First-principles data

GGA-PBEsol run on hexagonal Nb4C2PS (No. 187) finished: theoretical E_gap = 0.00 eV
HSE06 hybrid DFT run on trigonal MoNbSi2C4 (No. 156), P = 4 GPa finished: theoretical E_gap = 0.00 eV
HISS run on trigonal Hf4CN3 (No. 164) finished: theoretical E_gap = 0.00 eV
HSE06 hybrid DFT run on rhombohedral Ga2Al4SbAs5 (No. 146) finished: theoretical E_gap = 1.41 eV
HSE06 hybrid DFT run on orthorhombic GeSi5 (No. 44) finished: theoretical E_gap = 1.13 eV
GGA-PBEsol run on hexagonal Zr6Si2P (No. 189) finished: theoretical E_gap = 0.00 eV
HSE06 hybrid DFT run on rhombohedral ordered Mg0.5Zn0.5O (No. 166), -0.8% [0001] uniaxial strain finished: theoretical E_gap = 4.11 eV [observed: Mg0.5Zn0.5O (alloy, P63mc): band gap = 4.5 eV (film)]
r2SCAN meta-GGA run on trigonal Ga2InPSb2 (No. 156), P = 4 GPa finished: theoretical E_gap = 0.00 eV
LC-ωPBE run on tetragonal Ga2MgSiN4 (No. 121) finished: theoretical E_gap = 9.71 eV
B1WC run on RbScZnBr3Cl3 (P1) finished: theoretical E_gap = 4.39 eV
HISS run on Sr2Y2AgAuSe6 (Amm2) finished: theoretical E_gap = 2.49 eV
PBE0 run on anatase hafnium oxide, -2% [001] uniaxial strain finished: theoretical E_gap = 6.73 eV [observed: unstrained HfO2 (amorphous): band gap = 5.7 eV (electron energy loss spectroscopy)]
PBE0 run on hexagonal MnCd2S3 (No. 186), +2% equibiaxial strain in (11-20) (remark: not the ground state) finished: theoretical E_gap = 2.51 eV
r2SCAN meta-GGA run on rhombohedral Ga7P3AsSb3 (No. 160), same cell size and shape as In7P3AsSb3 finished: theoretical E_gap = 0.00 eV
HSE06 hybrid DFT run on Lu6Al2O (Fm-3m) finished: theoretical E_gap = 0.00 eV
HSE06 hybrid DFT run on orthorhombic Al6Ru3Ti2Hf (No. 44) finished: theoretical E_gap = 0.71 eV
GGA-PBEsol run on trigonal Ni2AlCo3 (No. 156) finished: theoretical E_gap = 0.00 eV
r2SCAN meta-GGA run on trigonal TiNb2SiC4 (No. 156), +1.6% [11-20] uniaxial strain finished: theoretical E_gap = 0.00 eV
PBEsol+SOC run on tetragonal MnPdLaGe2 (No. 119) finished: theoretical E_gap = 0.00 eV
PBEsol+DMFT run on tetragonal Ni2YGe2 (No. 139) finished: theoretical E_gap = 0.00 eV
GGA-PBEsol run on PdCdAu2 (F222) finished: theoretical E_gap = 0.00 eV
MS-PBEl run on monoclinic K2RbCsI4 (No. 10) finished: theoretical E_gap = 4.55 eV
LC-ωPBE run on cubic Ru2ZrSi (No. 225), P = 6 GPa finished: theoretical E_gap = 5.23 eV
HISS run on orthorhombic AlV2 (No. 63), +1% equibiaxial strain in (010) finished: theoretical E_gap = 0.00 eV